Within DFT (PBE), tetragonal TiZrO4 in P-4m2 is found to have a theoretical smallest direct gap of 2.404 eV. In the lab, TiZrO4 (alloy, Pbcn) shows a band gap of 3.65 eV (diffuse reflectance at room temperature).
tetragonal Pt6CuSi in P4/mmm (at 1.5 GPa) was studied in DFT (PBEsol), where its lattice constant a equals 3.846 Å, its lattice constant c equals 7.671 Å, its density equals 18.47 g/cm³, its mean distance to the nearest neighbour equals 2.705 Å and its mean distance from the Cu site to its 12 nearest neighbours equals 2.727 Å.
beta-cristobalite silicon(IV) oxide in Fd-3m was studied in DFT (PBEsol), where its theoretical smallest direct gap equals 5.492 eV. In experiments on SiO2 (P42/mnm), the optical gap is 8.75 eV (single crystal, 290 K, optical absorption threshold).
orthorhombic SnSiO4 in Cmmm (on the lattice of GeSiO4) was studied in hybrid DFT (HSE06), where its theoretical band gap equals 6.36 eV.
NiP2O6 in P-1 was studied in vdW-DF-C09, where its net magnetic moment equals 0.22 μB/atom.
Pb2NbSnO6 in P4mm was studied in DFT (PBEsol), where its volume equals 14.5 Å³/atom.
Within r2SCAN+rVV10, B1 yttrium(III) nitride is found to have a volume of 14.6 Å³/atom. In experiments on it, the volume is 14.50 Å³/atom (diffraction).
Within MACE-MPA-0 (machine-learned potential), tetragonal lead zirconate titanate 50/50 in P4mm is found to have a shear modulus (Hill average) of 19.35 GPa, a Young's modulus (Hill average) of 52.27 GPa, an elastic constant C11 of 203.6 GPa, an elastic constant C12 of 59.36 GPa, an elastic constant C13 of 64.75 GPa and an elastic constant C33 of 39.87 GPa. When PbZr0.5Ti0.5O3 (alloy) is measured, the shear modulus is 30 GPa (ceramic, sample possibly porous).
cubic Cr2CoGa in Fm-3m was studied in DFT (PBE), where its density equals 7.559 g/cm³, its mean distance to the nearest neighbour equals 2.551 Å, its lattice constant a equals 5.891 Å and its mean distance from the Cr site to its 8 nearest neighbours equals 2.551 Å.
Within DFT (LDA), WN in F-43m is found to have a formation energy of -0.18 eV/atom. In experiments on WN (phase not stated), the formation enthalpy is -24 kJ/mol.
orthorhombic Fe3O5 in Amm2 (+3% shear strain between [010] and [100]) was studied in DFT (PBE), where its net magnetic moment equals 0.81 μB/atom.
Within r2SCAN+rVV10, hexagonal Pb2SiC in P-6m2 (remark: doubtful: two programs disagree under rev-vdW-DF2) is found to have a lattice constant c of 7.345 Å.